DFT results

We ran PET-OMAD-S+D3(BJ) (machine-learned potential) on Sb4Se3 [R-3m] and found that its E_f is -0.17 eV atom⁻¹.
We ran MGGAC on Ti3NbO8 [Cmmm] and found that its electronic DOS in a window of about ±0.4 eV centered on the Fermi energy is 0.551 states/eV per atom, its DOS spin polarization near E_F is 67.77 % and its largest local spin magnetic moment μ_spin is 0.406 μ_B.
We ran PET-OMat-S+D3(BJ) (machine-learned potential) on ZrTeHI [R3m] and found that its E_f is -0.99 eV atom⁻¹.
We ran PET-OMAD-S+D3(BJ) (machine-learned potential) on SnHg3S4 [P-43m] (-1% biaxial strain in the (001) plane) and found that its ΔE vs. the undeformed cell is -0.025 meV per atom and its mean in-plane stress σ_∥ (positive = tensile) is -0.048 GPa.
When LuPd3Au [P-1] is calculated with r²SCAN+D3(BJ) (remark: doubtful: it includes the strain energy of another functional's geometry), the relative energy vs. Cm ordering is 13.24 meV per atom.
When beta-As2Te3 [R-3m] (+0.8% uniaxial strain parallel to [0001]) is calculated with HSE06+D3, the lattice constant a is 4.018 Å, the c lattice constant is 29.58 Å, the ρ is 6.416 g/cm³, the mean nearest-neighbor separation is 2.834 Å, the distance from tellurium to the closest atom in its first coordination shell is 2.803 Å and the first-shell Te bond distance (max.) is 2.957 Å. When unstrained As2Te3 (R-3m) is measured, a = 4.047, c = 29.492 Å (300 K, powder diffraction). When unstrained As2Te3 (monoclinic, C2/m) is measured, the density is 6 g/cm³ (single crystal, 293 K).
We ran WC on CsKTeSe [P3m1] (+1.2% uniaxial strain parallel to [11-20]) and found that its hole effective mass m_h* harmonically averaged over directions is 1.824 m0.
When C5Br8F4N2O [C2/c] is calculated with TM, the hole effective mass m_h* harmonically averaged over directions is 2.853 m0.